Calculations on h-BN (-2% biaxial strain in the (0001) plane) with LDA yield a theoretical band-gap energy of 3.5 eV. In experiments on unstrained BN (h-BN, P63/mmc), the band gap is 6.1 eV. With SevenNet-l3i5 (machine-learned potential), we obtain for rhombohedral Ca6ZnCoTi2O12 (#155) an elastic stiffness constant C44 of 40.53 GPa. Calculations on monoclinic Sc2Ga2Al3N7 (#8) (-3.6% biaxial strain in the (001) plane, other dimensions held) with PBEsol yield a mean nearest-neighbor separation of 1.984 Å, a minimum distance from Sc to its nearest neighbors of 2.074 Å and a distance from Sc to its farthest first-shell neighbor of 2.175 Å. With PBE+D3(BJ), we obtain for monoclinic HfPtS4 (#10) (remark: without LO-TO splitting) a highest-frequency Γ mode without LO–TO splitting of 344 cm^-1. Calculations on antifluorite Na2Se (Fm-3m) (+1% uniaxial strain along [001]) with PBE yield a lowest Γ-point phonon frequency excluding acoustic modes (imaginary reported as negative) of 152.6 cm^-1 and a ⟨ε_∞⟩ of 3.909. Calculations on orthorhombic SrYCoO4 (#65) (Amm2 order with 67% unlike pairs) with MACE-MPA-0 (machine-learned potential) yield a volume per atom of 13 A^3/atom. With PBE, we obtain for tetragonal Sr2SnRuO6 (#123) a magnetization M of 0.2 μ_B/atom. With MACE-MPA-0 (machine-learned potential), we obtain for Li6S2HI (C2) an isotropic shear modulus μ (Hill approximation) of 12.65 GPa and a polycrystalline Young's modulus (Hill) of 32.77 GPa. With r2SCAN, we obtain for tetragonal Sn2GeC (#115) (+2% biaxial strain in the (001) plane, other dimensions held) a mean nearest-neighbor separation of 2.397 Å, a minimum distance from C to its nearest neighbors of 2.331 Å and a distance from C to its farthest first-shell neighbor of 2.331 Å. With MACE-MPA-0 (machine-learned potential), we obtain for ZrZn2Al (P4/mmm) a volume per atom of 17 A^3/atom. With LAK, we obtain for a nanosheet of ordered GeS0.5Se0.5 (+4% uniaxial strain along a shortest lattice vector) (remark: doubtful) an EA of 3.2 eV. With PBEsol, we obtain for orthorhombic HfPtSi (#62) (+1% biaxial strain in the (001) plane) a distance from Pt to its farthest first-shell neighbor of 3.081 Å and an ε_zz (z normal to the (001) plane) of -0.688 %. Calculations on simple cubic Bi (#221) with LDA yield an electronic DOS in a window of about ±0.2 eV centered on the Fermi energy of 0.533 states/eV per atom, an average Fermi velocity of 17.59 10⁵ m/s, an isotropic shear modulus μ (Hill approximation) of 19.93 GPa, a polycrystalline Young's modulus (Hill) of 53.59 GPa, an elastic stiffness constant C11 of 148.3 GPa and an elastic stiffness constant C12 of 12.14 GPa. In experiments on Bi (R-3m), the shear modulus is 12.16 GPa (slowly cooled). In experiments on Bi (rhomboedrisch, R-3m), the Young's modulus is 33 GPa. Calculations on cubic LuH2 (+0.5% biaxial strain in the (111) plane) with PBEsol (remark: without LO-TO splitting) yield a highest-frequency Γ mode without LO–TO splitting of 1201 cm^-1. When unstrained LuH2 (Fm-3m) is measured, the highest zone-centre phonon is 1200 cm⁻¹ (powder, Raman spectroscopy). With PBE, we obtain for monoclinic Lu4O3Te3 (#8) a harmonic mean of the directional hole effective masses of 0.312 m0. Calculations on rhombohedral GeBi2S2Te2 (#160) with rev-vdW-DF2 (remark: doubtful: the gap is so narrow that the bands may be crossed or inverted) yield a theoretical direct gap E_g,dir of 0.193 eV.